## CuEr2Ge4O12 (#2)
DFT-r2SCAN results
volume: 13.0 Å³/atom
experiment: volume = 13.07 Å³/atom (diffraction)

## BaIn3Sn2 (P-3m1)
r²SCAN+rVV10 results
formation enthalpy: -0.38 eV atom⁻¹

## Ti3ON (R3c)
r²SCAN+DMFT at 600 K with no U on the anions results
conductivity spectral weight from 0 to 0.5 eV in DMFT, normalised to its band-theory value: 94 %
DMFT luminous transmittance of a 10 nm thick metallic film: 25 %
α_sol (flat surface, DMFT): 44.7 %
α(5000 nm) from DMFT: 26.7 per μm
reflectivity at 5000 nm (DMFT): 87 %
energy gap of the paramagnetic phase in the DMFT optical-response calculation: 0.0 eV

## HfRh2Sc (#225)
DFT-r2SCAN results
volume: 16.9 Å³/atom

## CuAl3As2Te2 (P-4m2), temperature: 300, grain: 20, mass of: Te, mass: 79.0
Boltzmann equation in the hybrid HSE06, with Te's mass set to 79 results
⟨κl⟩ (300 K, BTE, HSE06, one element assigned a different mass): 13.32 W/m·K
κL along the highest-κL direction with one element's mass modified (BTE, HSE06, 300 K): 15.98 W/m·K
HSE06 Boltzmann-transport lattice thermal conductivity κl along the poorest-conducting direction at room temperature after mass substitution on one element: 8.01 W/m·K
lattice thermal conductivity anisotropy ratio κ_max/κ_min at room temperature (BTE, HSE06, one element's mass changed): 2.00
isotopically pure κ_lat at room temperature (orientational average, phonon BTE, HSE06, mass substitution on one element): 13.54 W/m·K
mean relative phonon linewidth at room temperature (BTE, HSE06, one element's mass changed): 0.73 %

## Cd2ZnSe3 (Imm2)
r²SCAN's bands fitted to HSE06's (with spin-orbit coupling) results
HSE06+SOC band gap of the bands used: 1.60 eV

## BiO9Ta3 (#62)
DFT-HSE06 results
calculated band gap: 4.15 eV

## C4KLaN8Si (#18)
DD-RSH-CAM with spin-orbit coupling results
calculated energy by which the lowest direct gap exceeds the band gap with the DD-RSH-CAM functional: 0.00 eV

## NiO4U (#74)
Boltzmann equation in r²SCAN+U results
remark: without scattering by spins
lattice thermal conductivity anisotropy κ_max/κ_min at room temperature (r2SCAN+U, BTE): 1.24
minimum over directions of the lattice thermal conductivity κl at room temperature from Boltzmann transport using r2SCAN with a Hubbard U correction: 5.84 W/m·K
orientation-averaged phonon thermal conductivity at room temperature from r²SCAN+U Boltzmann transport calculations: 6.77 W/m·K

## O4PtV (#109), temperature: 300, mass of: Pt, mass: 51.0
Boltzmann equation in the hybrid HSE06, with Pt's mass set to 51 results
remark: without scattering by spins
lattice thermal conductivity along the b axis at room temperature from the Boltzmann transport equation in HSE06 with the atomic mass of one element changed: 17.08 W/m·K
lattice thermal conductivity along the c axis at room temperature (BTE, HSE06) with the atomic mass of one element altered: 24.71 W/m·K

## YCr(BO3)2 (R-3)
DFT-r2SCAN results
remark: the magnetic order is undecided
largest local moment: 2.46 μ_B
magnetic polarization J: 0.00 T
energetic preference for ferromagnetism over the lowest-lying alternative ordering: 0.0 meV per magnetic atom

## COs2SiTh (#63)
DFT-r2SCAN results
calculated band gap: 0.00 eV

## MoRu3 (P63/mmc)
DFT-r2SCAN results
net magnetic moment μ: 0.00 μB/atom

## Gd3InO6 (#148)
r²SCAN+rVV10 results
remark: without scattering by spins
κ_lat along the a axis at room temperature from the phonon Boltzmann equation in r2SCAN: 11.94 W/m·K
BTE-calculated b-direction phonon thermal conductivity κph at room temperature in r2SCAN: 11.94 W/m·K
c-axis lattice thermal conductivity at room temperature from the Boltzmann transport equation with r2SCAN: 10.20 W/m·K
average LTC at room temperature excluding isotope scattering, from r2SCAN Boltzmann transport calculations: 11.43 W/m·K
maximum directional lattice thermal conductivity at room temperature from the Boltzmann transport equation with r2SCAN: 11.94 W/m·K

## GeN6Sr7 (#60)
AMSET (on r²SCAN's bands) results
electron mobility in the photodiode: 96.2 cm2/V·s
photodiode hole mobility μh: 1.7 cm2/V·s

## Hf2N3Sc (#12)
phonons alone in r²SCAN, at 300 K results
r2SCAN electron mean free path at room temperature: 7.2 nm